{"formula": "K2TaCl6", "sg": "I4/mmm, No. 139", "expt.": "K2TaCl6 (Fm-3m): formation enthalpy = -1684 kJ/mol (powder, 298.15 K, National Bureau of Standards evaluation of thermochemical measurements)", "xc": "r2SCAN+rVV10", "enthalpy of formation [eV atom⁻¹]": -1.95}
{"formula": "Fe2RhPd", "sg": "P4/mmm, No. 123", "xc": "r2SCAN meta-GGA", "enthalpy of formation [eV atom⁻¹]": -0.13}
{"formula": "Sc5MnGe3", "sg": "P6_3/mcm, No. 193", "xc": "r2SCAN meta-GGA", "enthalpy of formation [eV atom⁻¹]": -0.63}
{"formula": "Cs7Fe4As4I5", "sg": "P4/mmm", "xc": "r2SCAN meta-GGA", "enthalpy of formation [eV atom⁻¹]": -1.03}
{"formula": "AgNbO3", "sg": "P-62m, No. 189", "xc": "r2SCAN meta-GGA", "enthalpy of formation [eV atom⁻¹]": -2.07}
{"formula": "SiO2", "sg": "I-4m2, No. 119", "expt.": "SiO2 (phase not stated): formation enthalpy = -910.9 kJ/mol (298.15 K, solid)", "xc": "r2SCAN meta-GGA", "enthalpy of formation [eV atom⁻¹]": -3.01}
{"formula": "Zr5MnGe3", "sg": "P-62m, No. 189", "xc": "r2SCAN meta-GGA", "enthalpy of formation [eV atom⁻¹]": -0.61}
{"formula": "Ba2PdTeO6", "sg": "Fm-3m, No. 225", "xc": "r2SCAN meta-GGA", "enthalpy of formation [eV atom⁻¹]": -1.91}
{"formula": "ZrNi2Be4", "sg": "P4_2/mnm, No. 136", "xc": "r2SCAN meta-GGA", "enthalpy of formation [eV atom⁻¹]": -0.30}
{"formula": "YIrSb", "sg": "Pnma, No. 62", "xc": "r2SCAN meta-GGA", "enthalpy of formation [eV atom⁻¹]": -1.01}
{"formula": "V7O15", "sg": "P1, No. 1", "xc": "r2SCAN meta-GGA", "enthalpy of formation [eV atom⁻¹]": -2.56}
{"formula": "SbBrCl2", "sg": "Pnma, No. 62", "xc": "r2SCAN+rVV10", "enthalpy of formation [eV atom⁻¹]": -0.95}
{"formula": "Pb2BeO3", "sg": "P321", "xc": "DFT (PBE)", "enthalpy of formation [eV atom⁻¹]": -1.57}
{"formula": "MnRhZn2", "sg": "Fm-3m", "xc": "r2SCAN meta-GGA", "enthalpy of formation [eV atom⁻¹]": -0.37}
{"formula": "La2V2O3Te2", "sg": "I4/mmm", "xc": "r2SCAN meta-GGA", "enthalpy of formation [eV atom⁻¹]": -2.42}
{"formula": "CsPb2Br4Cl", "sg": "I4/mcm", "xc": "r2SCAN+rVV10", "enthalpy of formation [eV atom⁻¹]": -1.42}
{"formula": "HgWO4", "sg": "P-42_1m, No. 113", "expt.": "HgWO4 (C2/c): formation enthalpy = -937 kJ/mol (298 K)", "xc": "r2SCANh", "enthalpy of formation [eV atom⁻¹]": -1.52}
{"formula": "K2PtAs2Se6", "sg": "P-3, No. 147", "xc": "r2SCAN+rVV10", "enthalpy of formation [eV atom⁻¹]": -0.62}
{"formula": "KGdO2", "sg": "R-3m, No. 166", "xc": "DFT (PBE)", "enthalpy of formation [eV atom⁻¹]": -2.68}
{"formula": "TiO2", "sg": "I4/mmm", "expt.": "TiO2 (phase not stated): formation enthalpy = -912 kJ/mol (rhombic form)", "xc": "r2SCANh", "enthalpy of formation [eV atom⁻¹]": -3.32}
{"formula": "Na6Ni3Sn7O20", "sg": "P2_1/m, No. 11", "xc": "r2SCAN+U", "enthalpy of formation [eV atom⁻¹]": -1.82}
{"formula": "Ti6GeTe2", "sg": "P-62m, No. 189", "xc": "DFT (PBEsol)", "enthalpy of formation [eV atom⁻¹]": -0.57}
{"formula": "LiCaIr", "sg": "P63/mmc", "xc": "r2SCAN meta-GGA", "enthalpy of formation [eV atom⁻¹]": -0.02}
{"formula": "Sr3I4", "sg": "P6_3/mmc, No. 194", "xc": "r2SCAN+rVV10", "enthalpy of formation [eV atom⁻¹]": -1.53}